First-principles data

wurtzite ZnO alloyed with Li and Y at 16.7% and 16.7% of the cation sites, respectively, relaxed lattice parameters and positions (zero stress), one Zn₃₂Li₈Y₈O₄₈ SQS, no configurational averaging
functional: r2SCAN
remark: not checked against measurements
a-axis lattice parameter: 3.342 Å
lattice constant c: 5.087 Å

wurtzite Al₀.₇₅Sc₀.₂₅N alloyed with Zn and Hf at 8.33% and 8.33% of the cation sites, respectively, relaxed lattice parameters and positions (zero stress), one Al₂₈Sc₁₂Hf₄Zn₄N₄₈ SQS, no configurational averaging
functional: r²SCAN+rVV10
remark: not checked against measurements
a-axis lattice parameter: 3.283 Å
lattice constant c: 5.015 Å

wurtzite AlN alloyed with Mg and Ti at 16.7% and 16.7% of the cation sites, respectively, relaxed lattice parameters and positions (zero stress), one Al₃₂Mg₈Ti₈N₄₈ SQS, no configurational averaging
functional: r2SCAN
remark: not checked against measurements
a-axis lattice parameter: 3.189 Å
lattice constant c: 5.016 Å

Pca2₁ HfO₂ with 6.25% Nd on cation sites, compensated by vacancies on 1.56% of O sites, relaxed lattice parameters and positions (zero stress), one Hf₃₀Nd₂O₆₃ SQS, no configurational averaging
functional: r2SCAN
remark: not checked against measurements
a-axis lattice parameter: 5.275 Å
lattice constant b: 5.054 Å
lattice constant c: 5.098 Å

AlN with 16.7% cation-site Lu doping in the layered-hexagonal (h-BN-type) phase, layers held planar, film constrained in plane to the (0001) net of the wurtzite phase, equibiaxial strain +1%, alloy modeled by one Al₄₀Lu₈N₄₈ SQS
functional: PBEsol
remark: not checked against measurements
a-axis lattice parameter: 3.246 Å
lattice constant c: 4.494 Å

the 180° domain wall on (10-10) in wurtzite Al0.667Sc0.167Y0.167N, the zigzag inversion boundary IDB*, one random arrangement of 216 sites
functional: r²SCAN+rVV10
lattice parameter a of a single domain: 3.307 Å
single-domain lattice constant c: 5.067 Å

ZrO₂ in P4₂/nmc, no. 137, tetragonal structure
functional: RPBE
a-axis length: 3.646 Å
lattice parameter c: 5.373 Å
experiment: a = 5.07, c = 5.16 Å (tetragonal, face-centred pseudo-fluorite cell)

wurtzite-type AlN with lanthanum substituted on 16.7% of the cation sites, (0001) film, +3% biaxial strain, one Al₄₀La₈N₄₈ SQS
functional: r²SCAN+rVV10
remark: not checked against measurements
a-axis lattice parameter: 3.343 Å
lattice constant c: 5.085 Å

ZrO₂ (Pca2₁) doped with Ce at 6.25% of the cation sublattice, (111) film, -2% biaxial strain, one Zr₃₀Ce₂O₆₄ SQS
functional: r²SCAN+rVV10
remark: not checked against measurements
a-axis lattice parameter: 5.237 Å
lattice constant b: 5.058 Å
lattice constant c: 5.086 Å

wurtzite AlN with Sc on 16.7% of the cation sites, (0001) film at 0% biaxial strain, one quasi-random Al40Sc8N48 cell
functional: PBEsol
remark: not checked against measurements
a-axis lattice parameter: 3.187 Å
lattice constant c: 4.996 Å

LuIrSi in Pnma, no. 62, lattice constants ordered as b < a < c
functional: r2SCAN
a-axis length: 6.668 Å
lattice parameter b: 4.142 Å
lattice parameter c: 7.386 Å
experiment: a = 6.64, b = 4.129, c = 7.426 Å (diffraction, on the paper's own axes)

rutile-phase TiO₂, (101) film at +2% biaxial strain, space group P1, the ideal rutile cell's axes
functional: PBEsol
remark: not checked against measurements
cell length a: 4.649 Å
lattice parameter b: 4.685 Å
lattice parameter c: 2.928 Å
formula-unit volume: 31.88 Å³
greatest deviation of any interaxial angle from 90°: 1.6 degrees

wurtzite-type Al₀.₆₇Sc₀.₃₃N with yttrium substituted on 16.7% of the cation sites, relaxed lattice parameters and positions (zero stress), one Al₂₄Sc₁₆Y₈N₄₈ SQS, no configurational averaging
functional: HSE06
remark: not checked against measurements
a-axis lattice parameter: 3.405 Å
lattice constant c: 5.009 Å

zinc blende AlN with Ca on 25% of the cation sites and Zr on 25% of the cation sites, stress-free, one quasi-random Al24Ca12Zr12N48 cell
functional: r²SCAN+rVV10
remark: not checked against measurements
a-axis lattice parameter: 4.729 Å

Sr₂Rh in Fm3̄m, no. 225
functional: r2SCAN
remark: the lattice has imaginary phonons at 295 K in one or more functionals
a-axis length: 7.287 Å

wurtzite GaN with Zn on 4.17% of the cation sites and Ta on 2.08% of the cation sites, stress-free, one quasi-random Ga45Zn2TaN48 cell
functional: LDA
remark: not checked against measurements
a-axis lattice parameter: 3.162 Å
lattice constant c: 5.148 Å